## rhombohedral AlCl3 (aluminium trichloride) in R-3c, rhombohedral, neutral aluminum interstitial, 32-site supercell
DFT (PBEsol) results
remark: doubtful
cell spin magnetic moment: 0.407 μB
maximum site-projected spin moment: 0.046 μB

## ScInN2 in P4/mmm, (110) surface, 11.4 Å film
HSE06 hybrid DFT results
calculated E_gap: 0.91 eV

## MoWS2O2, free-standing 2D crystal
TPSS results
remark: doubtful: it includes the strain energy of another functional's geometry
formation energy from the elements: -1.34 eV per atom

## D019 SnMg3
MACE-MPA-0 (machine-learned potential) results
volume: 22.8 A^3/atom

## In2Ga2AlP5 in Cm, neutral In-on-Ga antisite (site 1 of 2), 30-atom cell, from the pure elements
SCAN results
remark: doubtful: it includes the strain energy of another functional's geometry
formation energy: 0.18 eV

## tetragonal ZrHfSi2O8 in I-4m2, tetragonal, neutral missing oxygen atom (site 2 of 2), 36-atom host supercell, chemical potentials taken from the elemental phases
SevenNet-0 (machine-learned potential) results
formation energy: 6.07 eV

## monoclinic SnSSe in Cm, monoclinic, free-standing 2D crystal, 2 monolayers
HSE06@PBE results
remark: doubtful
EA: 5.15 eV

## hexagonal tantalum disilicide
rSCAN results
D(E) averaged from about 0.4 eV below to about 0.4 eV above E_F: 0.282 states/eV per atom

## L21 SnMnNi2(1 1 0) surface, t_film = 4.2 Å
r2SCAN meta-GGA results
net spin moment: 1.30 μB per atom

## rhombohedral CoRh(11-20) surface in R-3m, rhombohedral, t_film = 3.9 Å
MACE-MPA-0 (machine-learned potential) results
surface formation energy: 2.25 J m-2

## NiPt in P-6m2, (11-20) surface, 8.0 Å film
DFT (PBEsol) results
mean NN distance: 2.477 Å
extent of the slab's atomic coordinates along the surface normal: 6.624 Å
minimum atomic pair distance r_min: 2.406 Å

## defect chalcopyrite mercury selenogallate in I-4, tetragonal, bromine substituting for selenium, site fraction 1/20
r2SCAN meta-GGA results
length of lattice vector a: 5.916 Å
lattice parameter c: 10.73 Å
average nearest-neighbor distance at the 3-coordinate dopant site: 2.772 Å
relative variation of the volume per atom: 2.593 %

## HfZr4C2N3 in Cm, neutral H interstitial, 30-atom cell
AM05 results
D(E) averaged from about 0.4 eV below to about 0.4 eV above E_F: 0.252 states/eV per atom

## trigonal Al5GaN3As3 in P3m1, trigonal
DFT (PBEsol) results
D(E) averaged from about 0.4 eV below to about 0.4 eV above E_F: 0.111 states/eV per atom

## Hf3ZrSSe7 in Cm, sheet, 2 layers
HSE06@PBE results
calculated minimum direct band gap: 1.280 eV

## Ni3Cu3Sn2 in Pmm2, Pt substituting for Cu (site 2 of 2), 1 in 12
DFT (PBEsol) results
length of lattice vector a: 4.280 Å
b-axis lattice constant: 5.361 Å
lattice parameter c: 4.582 Å
average nearest-neighbor distance at the 12-coordinate dopant site: 2.696 Å
relative variation of the volume per atom: 0.983 %

## rhombohedral ordered SnS1.5Te0.5 in R-3m, rhombohedral
DFT (PBE) results
formation energy from the elements: -0.29 eV per atom

## monoclinic ordered Ge0.5Si0.5O2(0 0 1) surface in P21/c, monoclinic, t_film = 9.4 Å
DFT (PBEsol) results
EA: 4.71 eV

## monoclinic ordered Sn0.1875Si0.125Ge0.6875 in Pm, monoclinic
r2SCAN meta-GGA results
volume: 24.6 A^3/atom

## orthorhombic ordered Ga0.5Al0.5P(0 1 0) surface in Pmc21, orthorhombic, t_film = 6.7 Å
DFT (PBEsol) results
mean NN distance: 2.308 Å
extent of the slab's atomic coordinates along the surface normal: 4.903 Å
minimum atomic pair distance r_min: 2.274 Å

## CsAlO2 in Fd-3m, Zn substituting for Al, 1 in 8
WC results
cell spin magnetic moment: 1 μB
maximum site-projected spin moment: 0.084 μB

## monoclinic MgCaO4 in P21/c, monoclinic
DFT (PBEsol) results
formation energy from the elements: -1.86 eV per atom

## rhombohedral Ba2N (dibarium nitride) in R-3m, rhombohedral, (11-20) facet, t_film = 5.9 Å
AM05 results
WF: 0.39 eV

## monoclinic Ni2WMoTi4Si8 in Cm, monoclinic
DFT (PBE) results
formation energy from the elements: -0.42 eV per atom

## monoclinic BiSbS3 in P21/m, monoclinic, free-standing 2D crystal, 1L
HSE06@PBE results
EA: 4.92 eV

## β-gallium sesquioxide(1 0 0) surface, t_film = 11.9 Å
DFT-LDA results
EA: 5.22 eV
lab value: electron affinity = 4 eV (single crystal, (100) face, photoemission spectroscopy)

## tetragonal ordered In0.5Al0.5Sb in P-4m2, tetragonal, neutral indium-on-aluminum antisite defect, 32-site supercell
DFT (PBEsol) results
average outward breathing displacement of the defect's nearest neighbours: 0.120 Å
maximum host-atom displacement Δr_max: 0.120 Å

## SnZnSe2 in R3m
MACE-MPA-0+D3(BJ) (machine-learned potential) results
remark: without LO-TO splitting
highest phonon wavenumber at q = 0 (without LO–TO splitting): 220 1/cm

## monoclinic MoTa2W3B2P2 in Pm, monoclinic
DFT (PBE) results
volume: 13.4 A^3/atom

## orthorhombic Sn2MgO3 in Cmme, orthorhombic, free-standing 2D crystal, 2 monolayers
PBE+D3(BJ) results
ionization potential (IP): 4.12 eV

## Ag (metallic silver), (10-10) surface slab, roughly 7 Å in thickness, outermost Ag sites occupied by Au
DFT (PBE) results
remark: doubtful
D(E) averaged from about 0.2 eV below to about 0.2 eV above E_F: 0.263 states/eV per atom

## Si (elemental silicon), (1 1 1) facet, 15.7 Å layer with hydrogen surface passivation
HSEsol results
calculated minimum direct band gap: 2.382 eV
lab value: bulk Si (diamond, Fd-3m): smallest direct gap = 3.4 eV (approximate)